* ZrVN2 (space group R-3m), at 2 GPa: r2SCAN cell volume per atom 10.3 A^3/atom
* CaSi2 (space group P4132): HSE06 computed band-gap energy 0.00 eV [measured: CaSi2 (3-layer polytype, R-3m): band gap = 0 eV (metallic, no gap)]
* MoS2, atomically thin sheet, -2.4% biaxial strain in its plane: REBO (force field) E_strain 21.59 meV per atom, average in-plane stress σ_2D (+ tensile, − compressive) -5.222 N/m
* orthorhombic B6MnV2Zr3 (space group Immm): PBE a-axis length 5.044 angstrom, b-axis lattice constant 6.547 angstrom, length of lattice vector c 17.31 angstrom
* AlCNb2 MAX phase (space group P6_3/mmc): LDA cell volume per atom 14.1 A^3/atom
* B2 CoFe (space group Pm-3m): revPBE electronic density of states near the Fermi level (within about 0.2 eV) 0.692 states/eV per atom, spin polarization P close to the Fermi level -60.01 %, highest spin magnetic moment among all atomic sites 2.796 μB [measured: ordered moment = 2.8 μB (for Fe, ordered alloy, approximate, neutron diffraction and magnetization)]
* monoclinic ordered Ge0.5Si0.5O2 (space group C2): PBE0@PBE computed smallest direct gap 7.084 eV
* orthorhombic F8FeMg3 (space group Cmmm), +1.8% shear strain between [010] and [100]: MACE-MPA-0 (machine-learned potential) E_strain 0.279 meV per atom, shear stress component 0.420 GPa
* NaLiAs2Se4 (space group Cm), +2% uniaxial strain along [010]: HSE06 computed band-gap energy 0.85 eV
* Mo3Mn3IrPt (space group Pm), +4.5% biaxial strain in the (001) plane: LDA computed band-gap energy 0.00 eV
* monoclinic FeNi6Os (space group C2/m), -3% biaxial strain in the (001) plane: PBE electronic density of states near the Fermi level (within about 0.2 eV) 1.117 states/eV per atom, spin polarization P close to the Fermi level -15.62 %, highest spin magnetic moment among all atomic sites 2.842 μB, E_strain 24.01 meV per atom, average of the two in-plane principal stresses (tension taken as positive) -11.77 GPa
* VOCl (space group Pmmn), +2.25% biaxial strain in the (001) plane, other dimensions held: rVV10 highest spin magnetic moment among all atomic sites 1.516 μB, E_strain 10.16 meV per atom, average of the two in-plane principal stresses (tension taken as positive) 4.058 GPa [measured: unstrained VOCl (orthorhombic, Pmmn): ordered moment = 1.48 μB (for V, 4 K)]